{"formula": "Co3Ni3Sb2", "sg": "No. 99", "xc": "GGA-PBEsol", "near-Fermi-level density of states (DOS, window half-width ≈ 0.2 eV) [states/eV per atom]": 0.763, "spin polarization ratio near the Fermi energy [%]": -21.28, "maximum local spin moment [Bohr magnetons]": 0.592}
{"formula": "Pt2In3Ga", "sg": "No. 115", "case": "pressure: 4.5 GPa", "xc": "PW91", "near-Fermi-level density of states (DOS, window half-width ≈ 0.2 eV) [states/eV per atom]": 0.391}
{"formula": "TlGaBi2", "sg": "No. 123", "xc": "GGA-PBEsol", "near-Fermi-level density of states (DOS, window half-width ≈ 0.2 eV) [states/eV per atom]": 0.450}
{"formula": "CoCuAl4", "sg": "No. 166", "xc": "GGA-PBE", "near-Fermi-level density of states (DOS, window half-width ≈ 0.2 eV) [states/eV per atom]": 0.485}
{"formula": "Hf2Rh", "sg": "No. 140", "xc": "revTPSS", "near-Fermi-level density of states (DOS, window half-width ≈ 0.2 eV) [states/eV per atom]": 1.196}
{"formula": "RuMnCoSi", "sg": "No. 216", "xc": "LDA (VWN)", "near-Fermi-level density of states (DOS, window half-width ≈ 0.2 eV) [states/eV per atom]": 0.558, "mean Fermi velocity ⟨v_F⟩ [10⁵ m/s]": 1.790, "spin polarization ratio near the Fermi energy [%]": 97.27, "maximum local spin moment [Bohr magnetons]": 2.820}
{"formula": "HgSnBi2", "sg": "No. 160", "xc": "r2SCAN+rVV10", "near-Fermi-level density of states (DOS, window half-width ≈ 0.2 eV) [states/eV per atom]": 0.222, "mean Fermi velocity ⟨v_F⟩ [10⁵ m/s]": 5.495}
{"formula": "RuCoSi4", "sg": "No. 166", "xc": "revPBE", "near-Fermi-level density of states (DOS, window half-width ≈ 0.2 eV) [states/eV per atom]": 0.322}
{"formula": "Sc2Nb2AuCu", "sg": "No. 8", "case": "under biaxial strain of -1.5% in the (001) plane", "xc": "GGA-PBEsol", "remark": "doubtful: the average over energy may be far from the value at the Fermi level itself, and can even change the other way", "near-Fermi-level density of states (DOS, window half-width ≈ 0.2 eV) [states/eV per atom]": 0.625}
{"formula": "NiZn3", "sg": "Pm-3m", "xc": "GGA-PBEsol", "near-Fermi-level density of states (DOS, window half-width ≈ 0.2 eV) [states/eV per atom]": 0.353, "mean Fermi velocity ⟨v_F⟩ [10⁵ m/s]": 9.205, "G_VRH [GPa]": 48.95, "E_VRH [GPa]": 131.2, "elastic stiffness c11 [GPa]": 167.7, "elastic stiffness c12 [GPa]": 120.8}
{"formula": "ScVAs3I3", "sg": "No. 6", "case": "under biaxial strain of +1.2% in the (001) plane", "xc": "PBE+D3(BJ)", "near-Fermi-level density of states (DOS, window half-width ≈ 0.2 eV) [states/eV per atom]": 0.489, "spin polarization ratio near the Fermi energy [%]": 69.10, "maximum local spin moment [Bohr magnetons]": 2.034, "E(ε) − E(0) [meV per atom]": 1.583, "mean in-plane normal stress in the tension-positive convention [GPa]": 0.770}
{"formula": "Si4C3Ge", "sg": "No. 38", "case": "ε_[010] = +0.8%, uniaxial", "xc": "r²SCAN", "near-Fermi-level density of states (DOS, window half-width ≈ 0.2 eV) [states/eV per atom]": 0.094, "E(ε) − E(0) [meV per atom]": 0.672, "uniaxial stress (+ tensile, − compressive) [GPa]": 2.170}
{"formula": "Zr3TaC4", "sg": "Pm-3m", "xc": "r²SCAN", "near-Fermi-level density of states (DOS, window half-width ≈ 0.2 eV) [states/eV per atom]": 0.192, "E_VRH [GPa]": 469.3, "elastic stiffness c11 [GPa]": 537.9, "elastic stiffness c12 [GPa]": 117.0, "elastic stiffness c44 [GPa]": 187.2}
{"formula": "CaCu5", "sg": "No. 191", "xc": "DFT-LDA", "near-Fermi-level density of states (DOS, window half-width ≈ 0.2 eV) [states/eV per atom]": 0.435}
{"formula": "SrGa2", "sg": "No. 191", "xc": "PW91", "near-Fermi-level density of states (DOS, window half-width ≈ 0.2 eV) [states/eV per atom]": 0.449, "mean Fermi velocity ⟨v_F⟩ [10⁵ m/s]": 5.251, "G_VRH [GPa]": 31.08, "E_VRH [GPa]": 74.25, "elastic stiffness c11 [GPa]": 102.6, "elastic stiffness c12 [GPa]": 21.40}
{"formula": "WCrO6", "sg": "No. 25", "xc": "r²SCAN", "near-Fermi-level density of states (DOS, window half-width ≈ 0.2 eV) [states/eV per atom]": 0.160}
{"formula": "cubic ZrN", "lab value": "shear modulus = 153 GPa (rock salt, average shear modulus), Young's modulus = 510 GPa (fcc), C11 = 471 GPa (295 K, neutron scattering), C12 = 88 GPa (rock salt)", "xc": "DFT-LDA", "near-Fermi-level density of states (DOS, window half-width ≈ 0.2 eV) [states/eV per atom]": 0.321, "mean Fermi velocity ⟨v_F⟩ [10⁵ m/s]": 10.46, "G_VRH [GPa]": 166.5, "E_VRH [GPa]": 416.8, "elastic stiffness c11 [GPa]": 617.5, "elastic stiffness c12 [GPa]": 110.9}
{"formula": "CuSnF6", "sg": "No. 148", "xc": "revPBE", "near-Fermi-level density of states (DOS, window half-width ≈ 0.2 eV) [states/eV per atom]": 0.586, "spin polarization ratio near the Fermi energy [%]": -100, "maximum local spin moment [Bohr magnetons]": 0.740}
{"formula": "CoNi3AgCd3", "sg": "No. 99", "xc": "GGA-PBE", "near-Fermi-level density of states (DOS, window half-width ≈ 0.2 eV) [states/eV per atom]": 1.069, "spin polarization ratio near the Fermi energy [%]": -59.31, "maximum local spin moment [Bohr magnetons]": 1.709}
{"formula": "Nb2AlC MAX phase", "sg": "No. 194", "case": "under biaxial strain of -2% in the (11-20) plane", "xc": "GGA-PBEsol", "near-Fermi-level density of states (DOS, window half-width ≈ 0.2 eV) [states/eV per atom]": 0.382, "E(ε) − E(0) [meV per atom]": 13.17, "mean in-plane normal stress in the tension-positive convention [GPa]": -7.536}
{"formula": "Na2ScBiSb", "sg": "P4/nmm", "xc": "r²SCAN", "near-Fermi-level density of states (DOS, window half-width ≈ 0.2 eV) [states/eV per atom]": 0.830}
{"formula": "Pb4GeSn3", "sg": "No. 3", "case": "ε_[001] = +2%, uniaxial", "xc": "r²SCAN", "near-Fermi-level density of states (DOS, window half-width ≈ 0.2 eV) [states/eV per atom]": 0.156, "E(ε) − E(0) [meV per atom]": 1.443, "uniaxial stress (+ tensile, − compressive) [GPa]": 0.668}
{"formula": "InSbSe3", "sg": "R3m", "xc": "GGA-PBEsol", "near-Fermi-level density of states (DOS, window half-width ≈ 0.2 eV) [states/eV per atom]": 0.415}
{"formula": "Ta2Nb3P5", "sg": "No. 166", "xc": "LAK", "near-Fermi-level density of states (DOS, window half-width ≈ 0.2 eV) [states/eV per atom]": 0.621}
{"formula": "Zr2CN", "sg": "No. 12", "case": "under biaxial strain of +1.2% in the (001) plane", "xc": "GGA-PBE", "near-Fermi-level density of states (DOS, window half-width ≈ 0.2 eV) [states/eV per atom]": 0.267, "E(ε) − E(0) [meV per atom]": 5.554, "mean in-plane normal stress in the tension-positive convention [GPa]": 5.961}
{"formula": "FeCo", "sg": "No. 221", "case": "using the FePd cell parameters", "xc": "GGA-PBEsol", "remark": "doubtful", "near-Fermi-level density of states (DOS, window half-width ≈ 0.2 eV) [states/eV per atom]": 0.593, "spin polarization ratio near the Fermi energy [%]": -43.44}
{"formula": "Cu2AsBr", "sg": "No. 156", "xc": "GGA-PBE", "near-Fermi-level density of states (DOS, window half-width ≈ 0.2 eV) [states/eV per atom]": 0.383, "mean Fermi velocity ⟨v_F⟩ [10⁵ m/s]": 4.771}
{"formula": "In3Te2S", "sg": "No. 139", "case": "pressure: 1.5 GPa", "xc": "DFT-LDA", "near-Fermi-level density of states (DOS, window half-width ≈ 0.2 eV) [states/eV per atom]": 0.432}
{"formula": "MoRuSi", "sg": "No. 216", "case": "using the MoCoSi cell parameters", "xc": "GGA-PBEsol", "near-Fermi-level density of states (DOS, window half-width ≈ 0.2 eV) [states/eV per atom]": 0.160, "mean Fermi velocity ⟨v_F⟩ [10⁵ m/s]": 4.522, "G_VRH [GPa]": 92.76, "E_VRH [GPa]": 258.4, "elastic stiffness c11 [GPa]": 494.0, "elastic stiffness c12 [GPa]": 357.0}
{"formula": "Pb2GeSn", "sg": "No. 156", "xc": "WC", "near-Fermi-level density of states (DOS, window half-width ≈ 0.2 eV) [states/eV per atom]": 0.584, "mean Fermi velocity ⟨v_F⟩ [10⁵ m/s]": 7.335}
{"formula": "Sc2CuGeN4", "sg": "No. 187", "xc": "GGA-PBEsol", "near-Fermi-level density of states (DOS, window half-width ≈ 0.2 eV) [states/eV per atom]": 0.425}
{"formula": "cubic V3Si", "case": "under biaxial strain of -3% in the (111) plane", "xc": "GGA-PBE", "near-Fermi-level density of states (DOS, window half-width ≈ 0.2 eV) [states/eV per atom]": 1.320, "E(ε) − E(0) [meV per atom]": 21.43, "mean in-plane normal stress in the tension-positive convention [GPa]": -10.13}